First-principles data

When Tl3PS4 (Pnma) is calculated with OFR2, the formation energy is -0.45 eV/atom.
When Cd4P2I3 (Pbca) is calculated with DFT (r2SCAN), the formation energy is -0.46 eV/atom.
We ran DFT-PBE on rutile IrO2 and found that its formation energy is -0.80 eV/atom. Measurements on it find a formation enthalpy of -242 kJ/mol (tetragonal).
We ran r2SCAN+D4 on aragonite-type SrCO3 and found that its formation energy is -2.49 eV/atom. In experiments on it, the formation enthalpy is -1218.4 kJ/mol (298 K).
When Bi12SiO20 (I23) is calculated with r2SCAN0, the formation energy is -1.38 eV/atom.
When cubic NiO is calculated with DFT-PBE, the formation energy is -0.62 eV/atom. In experiments on it, the formation enthalpy is -244 kJ/mol (298 K).
When Tl4Nb2S11 (P-1) is calculated with vdW-DF3-opt2, the formation energy is -0.60 eV/atom.
When CuMnO2 (C2/m) is calculated with BEEF-vdW, the formation energy is -1.29 eV/atom.
We ran vdW-DF2 on SiI4 (Pa-3) and found that its formation energy is -0.31 eV/atom. In experiments on it, the formation enthalpy is -45.3 kcal/mol, or -0.393 eV/atom (298 K).
When inverse spinel CoGa2O4 (Imma) is calculated with vdW-DF3-opt2, the formation energy is -1.65 eV/atom.
We ran revPBE on Gd2CuO4 (I4/mmm) and found that its formation energy is -2.46 eV/atom.
We ran DFT (r2SCAN) on rock-salt BaS and found that its formation energy is -2.43 eV/atom. Experimentally, it has a formation enthalpy of -443.5 kJ/mol (NaCl type, 298 K).
We ran RPBE on B2 LuIr and found that its formation energy is -0.87 eV/atom. Experimentally, it has a formation enthalpy of -171 kJ/mol (298 K, high temperature calorimetry).
When Be2C (Fm-3m) is calculated with rev-vdW-DF2, the formation energy is -0.30 eV/atom. In experiments on it, the formation enthalpy is -117.2 kJ/mol (298 K).
We ran r2SCAN0 on NiSO4 (Cmcm) and found that its formation energy is -1.72 eV/atom. When it is measured, the formation enthalpy is -213 kcal/mol, or -1.539 eV/atom (298 K, dissociation pressure).
When V2C (Pbcn) is calculated with r2SCAN+D3, the formation energy is -0.56 eV/atom. As measured, V2C (β, hexagonal, P63/mmc) has a formation enthalpy of -147.4 kJ/mol (298 K).
We ran optB88-vdW on vacancy-ordered double perovskite Cs2TeBr6 and found that its formation energy is -1.17 eV/atom.
We ran BEEF-vdW on gamma'-MoC and found that its formation energy is 0.11 eV/atom. As measured, MoC (phase not stated) has a formation enthalpy of -2 kcal/mol (298 K).
When GdIr2 (Fd-3m) is calculated with vdW-DF3-opt2, the formation energy is -0.80 eV/atom. In the lab, it shows a formation enthalpy of -210 kJ/mol (powder, direct synthesis calorimetry).
When FeB-type YPt (Pnma) is calculated with BEEF-vdW, the formation energy is -1.27 eV/atom. In the lab, it shows a formation enthalpy of -208 kJ/mol (powder, direct synthesis calorimetry at 1473 K).
We ran DFT-PBEsol on Pt2Al3 (P-3m1) and found that its formation energy is -1.00 eV/atom. Experiment gives it a formation enthalpy of -475 kJ/mol, or -0.9846 eV/atom (quoted from the de Boer and Pretorius compilations).
We ran AM05 on hexagonal Na3Sb (P63/mmc) and found that its formation energy is -0.40 eV/atom. In experiments on it, the formation enthalpy is -219.5 kJ/mol (298 K).
When CoSb3 skutterudite is calculated with PBE0, the formation energy is -0.14 eV/atom. Measurements on CoSb3 (Im-3) find a formation enthalpy of -0.163 eV/atom (298 K).
When TiAu2 (I4/mmm) is calculated with optB86b-vdW, the formation energy is -0.47 eV/atom.